## PdCo3 (R-3m, No. 166), -1.5% (0001) biaxial strain
WC results
magnetic moment: 1.34 μB per atom

## CuAu-type MgIn
PET-OMat-S (machine-learned potential) results
remark: doubtful: it relaxed to a cell whose proportions differ from the given one's by over 8%; without LO-TO splitting
highest zone-center phonon: 187 cm⁻¹

## 1T-tin diselenide, at 6 GPa
PBE+D3(BJ) results
lattice constant a: 3.768 Å
lattice constant c: 5.479 Å
density: 6.819 g/cm³
mean distance to the nearest neighbour: 2.692 Å
shortest distance from Se to its first shell of neighbours: 2.692 Å
longest distance from Se to its first shell of neighbours: 2.692 Å
expt.: SnSe2 (CdI2 type (C6), P-3m1) at ambient pressure: a = 3.811 Å; SnSe2 (trigonal, P-3m1) at ambient pressure: density = 6.01 g/cm³

## ordered PbS0.5Se0.5 (R-3m, No. 166)
DFT-HSE06 results
calculated band gap: 0.94 eV
expt.: PbS0.5Se0.5 (alloy, Fm-3m): band gap = 0.33 eV (300 K)